First-principles data

MgAg2GeTe4 in I-4, No. 82, -2.4% biaxial (001) strain at constant perpendicular cell length by DFT (PBEsol) => ⟨d_NN⟩ 2.631 Å, shortest Ge–neighbor distance in the first coordination shell 2.588 Å, distance from germanium to the furthest atom in its first coordination sphere 2.588 Å
2H-GaP by DFT (PBE) => bulk modulus B 79 GPa; vs experiment: GaP (F-43m): bulk modulus = 88.7 GPa
RuIr2 in P-3m1 by DFT-LDA => average DOS within approximately ±0.2 eV of the Fermi level 0.915 states/eV per atom, ⟨v_F⟩ 6.355 10⁵ m/s
GeSi2N4 in Pm, No. 6, under uniaxial strain of +2% in the [010] direction, other dimensions fixed by PET-OMAD-S (machine-learned potential) => E(ε) − E(0) 6.066 meV per atom, uniaxial stress (tension positive) 8.658 GPa